* IrIn₂Sn₂ (#41), 1 + 1 superlattice: HSE DOS near EF (about ±0.4 eV) 0.362 states/eV per atom
* Fe₃CoAl₂In₂ (#99), 2 + 2 superlattice: GGA-PBEsol density 7.936 g/cm³, mean distance to the closest neighbouring atom 2.557 angstrom, cell length a 2.882 angstrom, c 12.85 angstrom, average distance from Al to its 8 nearest neighbors 2.467 angstrom, average distance from In to its 8 nearest neighbors 2.734 angstrom
* Ca₄AgAuN₂ (#38), 1 + 1 superlattice: PET-OMAD-S (machine-learned potential) G_VRH 33.16 GPa, Young's modulus (Voigt–Reuss–Hill average) 83.13 GPa, highest zone-center phonon frequency of the computed cell 460.8 cm⁻¹, Voigt-Reuss-Hill Poisson ratio ν_VRH 0.254, longitudinal wave speed cL in a polycrystal 4.354 km/s, vt (polycrystal) 2.502 km/s
* Hf₂CrZn (#123): HSE formation energy 0.2 eV atom⁻¹
* Sb3Te2 (R-3m): HSE calculated VBM–CBM gap 0.0 eV
* VSnO₄ (#113), 2 + 2 superlattice: TASK magnetization M 0.2 μ_B/atom
* GaP (#136): mBJ hole conductivity effective mass (directional harmonic mean) 0.399 m0; vs observed: GaP (F-43m): hole mass = 0.5 m_e (mean value)
* Sr3Zn (P4/mmm): GGA-PBEsol formation energy -0.1 eV atom⁻¹
* ZrS₂ (#225): MS-PBEl median energy of optical excitations 3.550 eV
* CaLaTeSe (#123), 3 + 3 superlattice: PET-OMAD-S (machine-learned potential) formation energy -1.7 eV atom⁻¹
* Hf2C (P-3m1): HSE calculated VBM–CBM gap 0.0 eV
* SrCaAu₂Zn₂ (#26), 1 + 1 superlattice: r²SCAN volume 22 Å^3/atom
* LiMgIr₄Sn₄ (#25), 1 + 1 superlattice: MACE-MPA-0 (machine-learned potential) volume 19 Å^3/atom
* RbKAuP (Ama2): r²SCAN effective mass of electrons 0.37 m0
* LuScNAs (#10), 1 + 1 superlattice: r²SCAN calculated VBM–CBM gap 0.0 eV
* CdHgS₂ (#160): r²SCAN cell length a 4.184 angstrom, c 20.43 angstrom, density 6.066 g/cm³, mean distance to the closest neighbouring atom 2.555 angstrom, average distance from Hg to its 4 nearest neighbors 2.568 angstrom
* IrCoGe (P4/nmm): LDA magnetization M 0.4 μ_B/atom
* GdTaO4 (P2/c): mBEEF magnetization M 1.2 μ_B/atom; vs observed: GdTaO4 (C2/c): saturation moment per atom = 1.147 μB (powder, saturating magnetisation at 2 K and 9 T)
* CoCuPtAl2 (Pmn21), 2 + 2 superlattice: EAM (force field) (remark: doubtful: it relaxed to a cell whose proportions differ from the given one's by over 8%) volume 14 Å^3/atom
* Fe₆SiGe (#115), 2 + 2 superlattice: PET-OMat-S (machine-learned potential) bulk modulus B0 155 GPa
* Mg₂Ag₂AsP (#129), 4 + 4 superlattice: r²SCAN density 5.596 g/cm³, mean distance to the closest neighbouring atom 2.662 angstrom, cell length a 4.007 angstrom, c 27.37 angstrom, average distance from P to its 9 nearest neighbors 2.770 angstrom, average distance from As to its 9 nearest neighbors 2.814 angstrom
* cubic perovskite CaTiO₃: HSE06+BSE median energy of optical excitations 6.047 eV
* CsGdS2 (R-3m): r²SCAN magnetization M 1.8 μ_B/atom
* Sn₄SPoTe₂ (#42): PET-MAD-S 1.6 (machine-learned potential) volume 33 Å^3/atom
* Cd2C3 (C2/m): PET-OMat-S (machine-learned potential) (remark: doubtful) volume 16 Å^3/atom
* Ge₂BiAsSe₂ (#11), 2 + 2 superlattice: TM DOS near EF (about ±0.4 eV) 0.112 states/eV per atom
* Ti₂PSe₂, sheet, two layers, parallel, Se over Ti: PBEsol+DMFT calculated VBM–CBM gap 0.0 eV
* Zr₈Rh₂FeNi (#90), 2 + 2 superlattice: r²SCAN formation energy -0.4 eV atom⁻¹
* Ni₃GeTe₂, sheet: r2SCAN+D3(BJ) DOS near EF (about ±0.2 eV) 0.539 states/eV per atom
* FeCo4Pd3 (I4/mmm): MACE-MPA-0 (machine-learned potential) formation energy 0.1 eV atom⁻¹
* Hf₃Zr₃Pt₄Ni₂ (#2), 2 + 2 superlattice: r2SCAN+rVV10 formation energy -0.9 eV atom⁻¹
* MnSeTe, sheet, two layers, parallel, Se over Te: LDA (remark: doubtful) work function Φ 4.8 eV